Simulation summary

[GW (G0W0@PBE)] ordered InSe₀.₂₅S₀.₇₅ in Pm: calculated lowest direct bandgap = 2.024 eV
[HSE06@PBE] w-boron nitride in P6₃mc, under uniaxial strain of +2% in the [11̄00] direction, other dimensions fixed: calculated lowest direct bandgap = 9.696 eV; vs expt.: BN (hexagonal layered, P63/mmc): smallest direct gap = 6.36 eV (film, 300 K, photocurrent excitation spectroscopy)
[GFN1-xTB (tight binding)] SnSi₅C₆ in Pm: mh* (harmonic average over directions) = 0.894 m0
[GGA-PBEsol] NbW6 in Fmmm, -3% uniaxial strain along [100] (remark: doubtful: the k-mesh, or the interpolation on it, may be too coarse): electronic density of states near the Fermi level (within about 0.2 eV) = 0.419 states/eV per atom